{"formula": "SrAlF5", "sg": "Cmcm", "xc": "r²SCAN", "calculated band-gap energy [eV]": 7.22}
{"formula": "Cr₂TiTe₄", "sg": "C2/m", "xc": "PBE", "maximum local magnetic moment [μB]": 3.21, "magnetic polarization J [T]": 0.51, "abs((N_↑ − N_↓)/(N_↑ + N_↓)) at EF [%]": 32, "E(lowest non-FM order) − E(FM) [meV per magnetic atom]": 27}
{"formula": "Ca₂Rh₃Al", "sg": "R3̄m", "xc": "r²SCAN", "heat of formation [eV/atom]": -0.65}
{"formula": "AgV₃S₆", "sg": "P31m", "xc": "r²SCAN", "remark": "the magnetic order is undecided", "maximum local magnetic moment [μB]": 1.28, "magnetic polarization J [T]": 0.23, "E(lowest non-FM order) − E(FM) [meV per magnetic atom]": 0.0}
{"formula": "BeSiO₃", "sg": "Ibca", "xc": "a learned potential, on a structure that the potential relaxed and DFT didn't", "mean atomic volume of the structure optimised with a machine-learned potential and not with DFT [Å³/atom]": 10.60, "MLIP formation energy (MLIP-relaxed structure, no DFT relaxation) [eV/atom]": -3.133, "ΔE_MLIP vs. competing phases (MLIP-relaxed, not DFT-relaxed) [meV/atom]": 50}
{"formula": "4H-cadmium(II) bromide", "xc": "HSE06", "calculated band-gap energy [eV]": 4.07, "observed": "CdBr2 (R-3m): band gap 4.5 eV"}
{"formula": "LaOs₂Ge₂", "sg": "I4/mmm", "xc": "r²SCAN+rVV10", "D_calc [g/cm3]": 11.83, "energy above the convex hull of competing phases [meV/atom]": 26, "E_coh per atom [eV/atom]": 6.37, "Fermi-level density of states [per eV per atom]": 0.49}
{"formula": "Eu3GeS4Br2", "sg": "R3", "xc": "r²SCAN+rVV10", "maximum local magnetic moment [μB]": 6.84, "magnetic polarization J [T]": 0.86, "E(lowest non-FM order) − E(FM) [meV per magnetic atom]": 3}
{"formula": "Sr3TeS2", "sg": "P63/mmc", "xc": "r²SCAN", "volume per atom [Å³/atom]": 30.8}
{"formula": "Ba₅Bi₃", "sg": "P6₃/mcm", "xc": "r²SCAN", "calculated direct band gap [eV]": 0.17}
{"formula": "rubidium tetrafluoroferrate(III) (RbFeF₄)", "sg": "C2/c", "xc": "a study of an altermagnet's splitting in HSE06 (with r²SCAN+U's k-mesh correction)", "average altermagnetic spin splitting (HSE06) [eV]": 0.007}
{"formula": "HoAgSe2", "sg": "P3m1", "xc": "r²SCAN", "remark": "4f moments left out", "total magnetic moment per atom [μB per atom]": 0.00}
{"formula": "URh₂Si₂", "sg": "P4/nmm", "xc": "r²SCAN", "heat of formation [eV/atom]": -0.92}
{"formula": "TiNbN₂", "sg": "R3̄m", "xc": "r²SCAN", "total magnetic moment per atom [μB per atom]": 0.00}
{"formula": "Li₈Ni₁₅Sn₄O₂₇", "sg": "P1", "xc": "r²SCAN+U", "D_calc [g/cm3]": 5.96, "energy above the convex hull of competing phases [meV/atom]": 64}
{"formula": "kesterite silver zinc tin sulfide", "xc": "HSE06 with spin-orbit coupling", "difference between the direct and fundamental band gaps (HSE06+SOC) [eV]": 0.00, "HSE06 energy gap without minus with spin-orbit interaction [eV]": 0.01}
{"formula": "Ba₈PbGe₃", "sg": "Pm", "xc": "r²SCAN+rVV10", "total magnetic moment per atom [μB per atom]": 0.00}
{"formula": "YPdGa", "sg": "Pnma", "xc": "PBE", "total magnetic moment per atom [μB per atom]": 0.00}
{"formula": "Tl₂AgBiF₆", "sg": "P2₁/c", "xc": "r²SCAN", "calculated band-gap energy [eV]": 2.88}
{"formula": "BaErCuSe₃", "sg": "Cmcm", "xc": "HSEsol", "D_calc [g/cm3]": 6.79, "energy above the convex hull of competing phases [meV/atom]": -59}
{"formula": "LiCuPt₂O₆", "sg": "Cm", "xc": "HSE06", "calculated direct band gap [eV]": 1.58}
{"formula": "BaZnSb2", "sg": "I4/mmm", "xc": "optB86b-vdW", "D_calc [g/cm3]": 6.26, "energy above the convex hull of competing phases [meV/atom]": 7, "Fermi-level density of states [per eV per atom]": 0.14, "observed": "density 6.12 g/cm³ (SrZnBi2 type, single crystal, X-ray density, X-ray diffraction)"}
{"formula": "CsRbNiO₃", "sg": "Ama2", "xc": "r²SCAN", "volume per atom [Å³/atom]": 20.9}
{"formula": "SrBi₂O₆", "sg": "P6₃/mcm", "xc": "r²SCAN", "volume per atom [Å³/atom]": 16.2, "observed": "SrBi2O6 (P-31m): volume 15.77 Å³/atom (diffraction)"}
{"formula": "Mg₂BeP₂", "sg": "P4̄m2", "xc": "LAK", "heat of formation [eV/atom]": -0.51}
{"formula": "NaCo8S8", "sg": "Fm-3m", "xc": "r²SCAN", "total magnetic moment per atom [μB per atom]": 0.06}
{"formula": "Ti₃In", "sg": "Pm3̄m", "xc": "PBE", "total magnetic moment per atom [μB per atom]": 0.00}
{"formula": "Co6Fe3Ge3O16", "sg": "C2", "xc": "r²SCAN", "volume per atom [Å³/atom]": 10.3}
{"formula": "LaPd6Pb", "sg": "Fm-3m", "xc": "r²SCAN", "volume per atom [Å³/atom]": 17.6}
{"formula": "ordered Cs₀.₅Rb₀.₅Br", "sg": "Fm3̄m", "xc": "r²SCAN+rVV10", "total magnetic moment per atom [μB per atom]": 0.00}
{"formula": "Lu₂O₂(CN₂)", "sg": "P3̄m1", "xc": "r²SCAN", "volume per atom [Å³/atom]": 13.1}
{"formula": "CuHgInI₆", "sg": "C2", "xc": "r²SCAN+rVV10", "heat of formation [eV/atom]": -0.38}